Computed values

Formula	Symmetry	System	Functional	Remark	Result	experimental value
Au3In	Pm-3m	-	PBE+SOC	-	D(E) averaged from about 0.2 eV below to about 0.2 eV above EF 0.325 states/eV per atom; Fermi-surface average of vF 11.39 10⁵ m/s	-
AlMoCo6	P4/mmm	-	PET-OMat-S (machine-learned potential)	-	lowest optical phonon frequency at Γ (imaginary shown as negative) 159.1 cm⁻¹	-
La2Mn2O3Se2	I4/mmm, #139	uniaxial strain ∥ [100]: -3%	PBEsol	-	largest atomic spin magnetic moment 3.576 Bohr magnetons; energy relative to the unstrained structure 6.834 meV per atom; uniaxial stress (tension positive) -4.297 GPa	unstrained La2Mn2O3Se2 (tetragonal layered, I4/mmm): ordered moment = 4.5 μB (for Mn, neutron powder diffraction)
HfTiGe2	Cmmm	-	r2SCAN+rVV10	doubtful: it includes the strain energy of another functional's geometry	ΔEf -0.50 eV atom⁻¹	-